[DFT (PBEsol)] ordered CdS0.5Se0.5 (space group I212121, orthorhombic), -1% biaxial strain parallel to (001): hole conductivity effective mass (directional harmonic mean) = 0.210 mₑ, strain energy E_s = 0.891 meV atom⁻¹, direction-averaged in-plane stress σ_ip (positive for tension) = -0.465 GPa
[DFT (PBEsol)] ordered In0.5Al0.5N (space group P3m1, trigonal), under 15 GPa pressure: relative change in volume ΔV/V_0 = -7.600 %
[LDA+SOC] IMg2P (space group R3m, rhombohedral): calculated smallest valence-to-conduction band gap at the same k-point = 0.946 eV
[DFT (PBEsol)] CoLa2O6V (space group P4/mmm, tetragonal): mass per unit volume = 7.196 g cm⁻³, mean distance to the closest neighbouring atom = 2.046 Å, a-axis length = 3.827 Å, lattice constant c = 7.620 Å, avg. NN distance at the Co site (6 neighbors) = 1.906 Å
[HSE06@PBE] ordered Ba0.5Ca0.5ZrO3 (space group P4/mmm, tetragonal): calculated smallest valence-to-conduction band gap at the same k-point = 5.492 eV
[DFT (PBEsol)] Cd5PbS2Se4 (space group Cm, monoclinic), +0.75% uniaxial strain parallel to [010]: conduction-band effective mass = 0.20 mₑ
[rVV10] Al2Co (space group P-3m1, trigonal): electronic density of states near the Fermi level (within about 0.2 eV) = 0.603 states/eV per atom, average electron speed at the Fermi level = 4.661 10⁵ m/s, degree of spin polarisation around E_F = -6.69 %, largest on-site spin moment = 0.593 μB
[DFT (PBEsol)] HfSi (space group Cmcm): V/N = 19 Å³ per atom [experiment: HfSi (Pnma): volume = 16.97 Å³/atom (diffraction)]
[DFT (PBE)] YSc4N5 (space group C2/m), -3% biaxial strain in the (010) plane: maximum distance from Y to its first-shell neighbors = 2.342 Å, lattice strain perpendicular to the (010) planes = 1.551 %
[SevenNet-0 (machine-learned potential)] GaAlNAs (space group P3m1), +2% biaxial strain in the (0001) plane: V/N = 18 Å³ per atom
[DFT (LDA)] MgO3Zn2 (space group Cm, monoclinic), +1.6% equibiaxial strain in (001), other strain components zero: mean distance to the closest neighbouring atom = 1.971 Å, shortest bond length from O to its first coordination sphere = 1.960 Å, maximum distance from O to its first-shell neighbors = 1.987 Å
[PBE+D3(BJ)] ordered W0.5Mo0.5Te2 (space group P-6m2, hexagonal): arithmetic mean of the Voigt and Reuss shear moduli = 40.77 GPa, Hill Young's modulus E_H = 95.52 GPa, elastic constant C11 = 138.8 GPa, elastic constant C12 = 26.91 GPa, elastic constant C13 = 15.39 GPa
[DFT (PBE)] ordered Al0.5In0.5BSb2 (space group P-4m2, tetragonal), -1% biaxial strain parallel to (110): electronic density of states near the Fermi level (within about 0.4 eV) = 0.130 states/eV per atom, strain energy E_s = 1.547 meV atom⁻¹, direction-averaged in-plane stress σ_ip (positive for tension) = -1.014 GPa
[rigid-ion Morse (force field)] ordered Ba0.5Sr0.5ZrO3 (space group Amm2, orthorhombic), -0.5% biaxial strain parallel to (001) (remark: doubtful): V/N = 14 Å³ per atom
[PBE+D3(BJ)] ordered ZrS1.75Se0.25 (space group Pm, monoclinic): formation energy from the elements = -1.6 eV atom⁻¹
[SevenNet-l3i5 (machine-learned potential)] Hf2Ta3C5 (space group R-3m): lowest ω_opt(Γ) (< 0 if imaginary) = 66.94 1/cm